{"formula": "Pd2BaCSe", "sg": "P4mm", "case": "+1% biaxial strain in the (100) plane", "xc": "SCAN", "density of states N(E) averaged over approximately E_F ± 0.2 eV [states/eV per atom]": 0.334}
{"formula": "Fe3Ta7B8", "sg": "P6/mmm", "xc": "DFT-PBE", "lattice constant a [Å]": 8.302, "lattice parameter c [Å]": 3.306, "experiment": "a = 8.279, c = 3.293 Å (295 K, diffraction)"}
{"formula": "Ga2SiO5", "sg": "Pnma", "case": "-2% biaxial strain in the (010) plane", "xc": "DFT-PBE", "lattice constant a [Å]": 7.863, "lattice parameter b [Å]": 6.066, "lattice parameter c [Å]": 7.649, "mass per unit volume [g/cc]": 4.506, "⟨d_NN⟩ [Å]": 1.716, "shortest Ga nearest-neighbour distance [Å]": 1.798}
{"formula": "tetragonal SrSi2", "xc": "DFT-PBEsol", "calculated bandgap [eV]": 0.00, "experiment": "SrSi2 (SrSi2 type, P4332): band gap = 0.04 eV (thermal gap from carrier density at 180-300 K, Hall carrier density)"}
{"formula": "V2ZnO6", "sg": "C2", "xc": "PBE0", "remark": "doubtful: this method may have relaxed the cell to another structure than the given one", "calculated direct gap E_g,dir [eV]": 4.900, "experiment": "V2ZnO6 (C2/m): smallest direct gap = 2.6 eV (powder, diffuse reflectance)"}
{"formula": "BiPbZn2", "sg": "Pm", "xc": "DFT-PBE", "average volume per atom [Å3/atom]": 24.4}
{"formula": "VWS2Se2", "sg": "P3m1", "case": "+2% biaxial strain in the (0001) plane", "xc": "PBE+D3(BJ)", "lattice constant a [Å]": 3.280, "lattice parameter c [Å]": 12.14, "mass per unit volume [g/cc]": 6.709, "⟨d_NN⟩ [Å]": 2.435, "shortest W nearest-neighbour distance [Å]": 2.423, "distance from W to its farthest first-shell neighbor [Å]": 2.544}
{"formula": "SnGe2SiO8", "sg": "Cmm2", "xc": "DFT-PBE", "orientationally averaged effective hole mass (harmonic average) [mₑ]": 1.392}
{"formula": "SnRuSr2O6", "sg": "I4/m", "case": "at 2.5 GPa", "xc": "vdW-DF", "density of states N(E) averaged over approximately E_F ± 0.2 eV [states/eV per atom]": 0.495, "DOS spin polarization near E_F [%]": -99.86, "largest on-site spin moment [μB]": 1.341}
{"formula": "Nb2Ba2O7", "sg": "Cmc2_1", "xc": "SCAN", "m_e* [mₑ]": 0.96}
{"formula": "CdZn2Se3", "sg": "Cmc2_1", "xc": "PBEsol+D3(BJ)", "remark": "doubtful: it includes the strain energy of another functional's geometry", "E_f [eV atom⁻¹]": -0.55}
{"formula": "SnFe2Si", "sg": "P-6m2", "case": "at 3 GPa", "xc": "CHGNet 0.3.0 (machine-learned potential)", "average volume per atom [Å3/atom]": 14.7}
{"formula": "Sc2EuSe4", "sg": "Pnma", "xc": "PBE+U", "net magnetic moment μ [μB per atom]": 1.00}
{"formula": "h-ScN", "sg": "P63/mmc", "xc": "GW (G₀W₀@LDA)", "calculated direct gap E_g,dir [eV]": 2.348, "experiment": "ScN (rock-salt, Fm-3m): smallest direct gap = 2.1 eV"}
{"formula": "Pb2ZrBaO7", "sg": "Imma", "xc": "DFT-PBEsol", "average volume per atom [Å3/atom]": 14.5}
{"formula": "TaBiSe4", "sg": "Cmmm", "xc": "DFT-PBE", "E_f [eV atom⁻¹]": -0.35}